Crystal  Space group  System  Functional  Remark  Result  measured
CsMg3ZnPAs2  Pmm2  -1.5% biaxial strain in the (010) plane, other dimensions held  r2SCAN+rVV10  -  electron effective mass 0.33 mₑ  -
VPd$_{3}$  Pm-3m, no. 221  +4.5% strain along the [001] axis, no transverse cell relaxation  DFT (LDA)  -  net magnetization 0.31 μB per atom  -
C$_{26}$H$_{34}$N$_{4}$  P-1, no. 2  -  HSE06+D3  -  volume per atom 8.1 A^3/atom  volume = 8.30 Å³/atom (173 K, diffraction)
BaAgBi  P6$_{3}$/mmc, no. 194  (11-20) in-plane biaxial strain of -1.5%  PBE0  doubtful: the k-points may have missed a band edge, or a crossing of bands  theoretical bandgap 0.50 eV  -
Sr2ZrHfO6  P21/c  -  DFT-r2SCAN  -  D$_{calc}$ 6.533 g/cm^3; average distance from each atom to its closest neighbor 2.170 Å; lattice parameter a 5.782 Å; lattice constant b 5.812 Å; unit-cell parameter c 10.02 Å; conventional unit cell angle β 125.2 degrees  -
Sn$_{2}$CuO$_{3}$  P2$_{1}$/m, no. 11  -  r2SCAN+rVV10  -  enthalpy of formation -1.14 eV atom⁻¹  -
Nb$_{3}$Ru$_{4}$In  R-3m, no. 166  -  DFT-PBEsol  -  elastic stiffness constant C$_{33}$ 353.2 GPa; elastic stiffness constant C$_{44}$ 25.68 GPa; Poisson's ratio ν$_{H}$ in the Hill approximation 0.424; longitudinal wave velocity of the polycrystalline aggregate 5.168 km s⁻¹; polycrystalline transverse sound velocity 1.881 km s⁻¹; Debye temperature from elastic constants 254.6 K  -
Fe3Cu4  R3  -  DFT-r2SCAN  -  volume per atom 11.8 A^3/atom  -
Zr4NbN4  I4/m  -  DFT (LDA)  -  density of states within about 0.2 eV of the Fermi energy 0.361 states/eV per atom  -
C12H16CdN2Se8  C2/m  -  HSE06+D3(BJ)  -  theoretical minimum direct energy gap 1.742 eV  -
GdCdAsO  P4/nmm, no. 129  -  DFT-PBEsol  -  D$_{calc}$ 8.015 g/cm^3; average distance from each atom to its closest neighbor 2.522 Å; lattice parameter a 4.080 Å; unit-cell parameter c 8.975 Å; mean distance between the cadmium site and the 8 closest atoms 2.816 Å  -
PbZrS$_{3}$  Pm-3m, no. 221  -  SCAN+rVV10  -  median optical transition energy E$_{med}$ 3.012 eV  -
RbKHgSb  P-6m2, no. 187  -  DFT-HSE06  doubtful: it includes the strain energy of another functional's geometry  enthalpy of formation -0.30 eV atom⁻¹  -
YReNi4  F-43m  -  DFT-PBEsol  -  density of states within about 0.2 eV of the Fermi energy 1.249 states/eV per atom; DOS spin polarization near E$_{F}$ -0.69 %; highest spin magnetic moment among all atomic sites 1.357 μ_B  -
Sn$_{2}$LaPt  Cmcm, no. 63  -  DFT-HSE06  -  enthalpy of formation -0.95 eV atom⁻¹  -
C$_{12}$H$_{12}$N$_{2}$Se$_{2}$  P-1, no. 2  -  PET-MAD-S 1.6+D3(BJ) (machine-learned potential)  -  enthalpy of formation -0.01 eV atom⁻¹  -